Computed values

GeO2 (Pa-3) | PBE0@PBE | calculated band gap: 3.4 eV; vs experimental value: GeO2 (amorphous): optical gap 5.6 eV (absorption edge, fused glass)
rhombohedral ordered GaTe0.5Se0.5 (R3m), at 8 GPa | HSEsol | calculated band gap: 0.4 eV; vs experimental value: GaTe0.5Se0.5 (alloy, monoclinic, C2/m): band gap 1.8 eV (nanostructure, photoluminescence)
tetragonal ZnSnO2 (P4/nmm) | HSEsol | calculated band gap: 2.0 eV
Al3In (Pm-3m), +1.5% biaxial strain in the (111) plane | DFT (r2SCAN) | calculated band gap: 0.0 eV
rhombohedral Ga2PCl (R3m) | LDA (VWN) | calculated band gap: 1.6 eV
LiAlO2 (P41212) | hybrid DFT (HSE06) | calculated band gap: 6.5 eV
trigonal trigermanium tetranitride (Ge3N4) (P31c), +1% biaxial strain in the (10-10) plane | DFT-PBE | calculated band gap: 2.2 eV
WMoO6 (P21/m), +0.75% biaxial strain in the (001) plane | DFT (LDA) | calculated band gap: 1.1 eV